DFT results

At the r2SCAN meta-GGA level, Hf3NiN (space group Cmcm) shows a ΔEf of -1.1 eV atom⁻¹.
At the r2SCAN meta-GGA level, Zr4AlC2 (space group Cmcm) shows a ΔEf of -0.7 eV atom⁻¹.
At the r2SCAN meta-GGA level, L12 hafnium trialuminide shows a ΔEf of -0.4 eV atom⁻¹. Measurements on HfAl3 (I4/mmm) find a formation enthalpy of -148 kJ/mol, or -0.384 eV per atom (give or take 0.021, at 300 K, by direct drop calorimetry).
According to HSEsol, Cs12BiHg12Sb11Se36 (space group Cm) has a ΔEf of -0.6 eV atom⁻¹.
At the HSE06+D3 level, BeAl2SiN4 (space group Pc) shows a ΔEf of -1.5 eV atom⁻¹.
According to r2SCAN+rVV10, LaNi2In2 (space group I4/mmm) has a ΔEf of -0.4 eV atom⁻¹.
According to r2SCAN meta-GGA, KV4O10 (space group Cmcm) has a ΔEf of -2.6 eV atom⁻¹.
At the r2SCAN meta-GGA level, Bi12TiO20 (space group I23) shows a ΔEf of -1.5 eV atom⁻¹.
At the r2SCANh level, In32O47Se (space group C2) shows a ΔEf of -1.8 eV atom⁻¹.
According to r2SCAN meta-GGA, CsErW2O8 (space group C2/c) has a ΔEf of -2.8 eV atom⁻¹.
According to r2SCANh, ordered Zn2Zr0.5Ti2.5O8 (space group Cm) has a ΔEf of -2.8 eV atom⁻¹.
At the r2SCAN meta-GGA level, TaBeB (space group P6_3/mmc) shows a ΔEf of -0.7 eV atom⁻¹.